[LDA] MgSn3O4 [Pmm2], sheet, 1 layer (remark: doubtful): VBM depth below vacuum = 5.6 eV
[r2SCAN] Cu2AgWTi [I4mm, tetragonal], (110) surface, film thickness 5.7 Å: surface energy γ = 2.0 J/m^2
[PBE] TiNb [Cmmm, orthorhombic], (100) surface, film thickness 9.7 Å (remark: doubtful: it includes the strain energy of another functional's geometry): surface energy γ = 1.9 J/m^2
[PET-OMat-S (machine-learned potential)] NiFe4 [Fmmm, orthorhombic], (010) surface, film thickness 7.8 Å: surface energy γ = 2.4 J/m^2
[LDA] SnCuO2 [P4mm, tetragonal], 2D sheet, 2L (remark: doubtful): cleaving energy = 0.5 J/m^2
[LDA] antifluorite SnMg2 [Fm-3m, cubic], (110) surface, film thickness 9.5 Å: CBM depth below vacuum = 3.6 eV
[revPBE] BiSb3TeSe5, sheet: calculated VBM–CBM gap = 0.6 eV
[r2SCAN] 3R-MoS2, 2D sheet, 4L (remark: doubtful): VBM depth below vacuum = 5.5 eV; vs expt.: MoS2 (2H monolayer, P63/mmc): ionisation energy = 6.02 eV (monolayer, UPS)
[SevenNet-0+D3(BJ) (machine-learned potential)] 1T-HfS2 [P-3m1, trigonal]: atomic volume = 21 Å3/atom
[PBE] AlInCu2O4 [R-3m, rhombohedral], zinc on the aluminum site (ZnAl), substituted fraction x = 1/4 (remark: doubtful: it includes the strain energy of another functional's geometry): energy of substitution = 3.8 eV
[PBEsol] Na2H6SeSO10 [P1, triclinic], neutral sodium vacancy (VNa) (site 1 of 2), 40-atom simulation cell, with respect to the elemental phases: formation energy E_f = 5.8 eV
[PBE] ilmenite TiMgO3, (11-20) surface, film thickness 7.6 Å: surface energy γ = 1.2 J/m^2
[PBE] SiAl2 [I4/mmm, tetragonal], nickel on the aluminum site (NiAl), substituted fraction x = 1/18: density of electronic states g(E) within roughly 0.4 eV on either side of the Fermi level = 0.402 states/eV per atom
[PBE] ZnBe3STe2Se [Cm, monoclinic]: E_form = -0.6 eV per atom
[LDA] Si2Ge3C7 [Cm]: density of electronic states g(E) within roughly 0.4 eV on either side of the Fermi level = 0.130 states/eV per atom
[PBEsol] Al2CS [R3m], (11-20) surface, 8.6 Å film (remark: doubtful: it includes the strain energy of another functional's geometry): surface energy γ = 1.3 J/m^2